Crystal & Symmetry & Case & Functional & Remark & Result & experimental value \\
\hline
In$_5$NAs$_4$ & R3m & - & r2SCAN & doubtful: it includes the strain energy of another functional's geometry & heat of formation -0.2 eV per atom & - \\
lithium zinc thiophosphate & I$\bar{4}$ & Ge-on-P substitution (GeP), site fraction 1/5 & MACE-MPA-0+D3(BJ) (machine-learned potential) & - & substitution energy E$_{sub}$ 0.3 eV & - \\
BiSbTe$_3$ & - & isolated sheet, biaxially strained in-plane by +3% & PBEsol & - & IP 5.3 eV & - \\
CeNi2GaAs & I4mm & (100) surface, 4.1 Å film & PBEsol & - & mean nearest-neighbour distance 2.365 Å; film thickness (nucleus to nucleus) 3.141 Å; shortest interatomic distance 2.336 Å & - \\
cadmium hydride (CdH$_2$) & Fm$\bar{3}$m & (111) facet, 8.8 Å thick film & PBEsol & - & workfunction 4.7 eV & - \\
aluminium trichloride & C2/m & isolated sheet, N = 3 layers & LDA & - & computed lowest direct bandgap 5.317 eV & - \\
intermetallic Nb$_5$V$_2$(100) surface & C2/m & 4.6 Å thick film & PBEsol & - & workfunction 3.9 eV & - \\
niobium(III) nitride & I4$_1$md & - & r2SCAN & - & bulk modulus B$_0$ 331 GPa & NbN (hexagonal epsilon-NbN, P63/mmc): bulk modulus 360 GPa (powder, synchrotron XRD in diamond-anvil cell) \\
monoclinic AlGaO$_3$(001) surface & C2/m & 5.6 Å thick film & PBEsol & - & CBM depth below vacuum 4.6 eV & - \\
BSbO$_4$ & I$\bar{4}$ & neutral Li in an interstitial position (Li$_\text{i}$), 24-atom cell, chemical potentials of the pure elements & PBEsol & - & E$_f$ -2.8 eV & - \\
intermetallic Sc$_2$Al & P6$_3$/mmc & - & PBE & - & mean atomic volume 21 Å³ per atom & - \\
CdHg2Te3 & Imm2 & (010) surface, 6.9 Å film & PET-OMat-S (machine-learned potential) & - & surface energy 0.1 J/m² & - \\
BiSbSeTe$_2$ & P2$_1$/m & - & r2SCAN+rVV10 & doubtful: it includes the strain energy of another functional's geometry & heat of formation -0.2 eV per atom & - \\
galena (PbS) & Fm-3m & - & PW91 & - & mean atomic volume 27 Å³ per atom & volume 25.91 Å³/atom (150 K, diffraction) \\
titanium nickel silicide (TiNiSi$_2$) & Pmn2$_1$ & - & PBE & doubtful: it includes the strain energy of another functional's geometry & heat of formation -0.5 eV per atom & - \\
TaCu & R-3m & (11-20) surface, 5.5 Å film & RPBE & doubtful: it includes the strain energy of another functional's geometry & surface energy 1.7 J/m² & - \\
anatase titanium(IV) oxide & I4$_1$/amd & neutral Ti vacancy (VTi), in the oxygen-rich limit, using a cell of 30 atoms & PBEsol & - & E$_f$ 6.4 eV & - \\
intermetallic Au$_4$Cu & R$\bar{3}$m & - & PBE & - & DOS near E$_F$ (about ±0.2 eV) 0.293 states/eV per atom & - \\
2H-WTe2 & P63/mmc & sheet, 2 layers & vdW-DF2 & - & CBM depth below vacuum 3.9 eV & - \\
polar orthorhombic hafnium(IV) oxide(100) surface & Pca2$_1$ & 7.8 Å thick film & PBEsol & - & IP 7.2 eV & - \\
2H-NbS2 & P63/mmc & sheet, 4 layers & rVV10 & - & DOS near E$_F$ (about ±0.2 eV) 0.956 states/eV per atom & - \\
Sn2S3Se & P3m1 & - & r2SCAN+D3(BJ) & - & computed largest spacing between adjacent energy levels near the Fermi level 1.022 eV; computed energy gap between occupied and unoccupied states 1.022 eV & - \\
rhombohedral zinc thioindate & R3m & isolated sheet, N = 2 layers & LDA & - & cleavage energy 0.7 J/m² & - \\
Mo3S4SeTe & Cm & sheet, 3 layers & HSEsol & - & computed lowest direct bandgap 1.078 eV & - \\
GeCSi$_4$ & P$\bar{1}$ & - & r2SCAN & - & heat of formation 0.1 eV per atom & - \\
Hg3S2Te & P3m1 & (11-20) surface, 8.8 Å film & PBE & - & IP 5.3 eV & - \\
ordered InP$_{0.8}$As$_{0.2}$ & Imm2 & - & MACE-MPA-0 (machine-learned potential) & - & mean atomic volume 27 Å³ per atom & - \\
intermetallic TiPtNiAl$_3$ & Amm2 & - & PBEsol & - & DOS near E$_F$ (about ±0.4 eV) 0.534 states/eV per atom & - \\
intermetallic RuRh(001) surface & C2/m & 4.1 Å thick film & SevenNet-0 (machine-learned potential) & - & surface energy 2.0 J/m² & - \\
InGa3PAs3 & Pm & - & PBE+D3 & - & mean atomic volume 24 Å³ per atom & - \\
Mo$_3$TeSe$_5$ & - & isolated sheet & WC & - & heat of formation -0.6 eV per atom & - \\
ordered In$_{0.25}$Ga$_{0.75}$Te & P3m1 & Pb-on-Ga substitution (PbGa) (site 1 of 3), site fraction 1/12 & PBE+D3(BJ) & - & substitution energy E$_{sub}$ 1.2 eV & - \\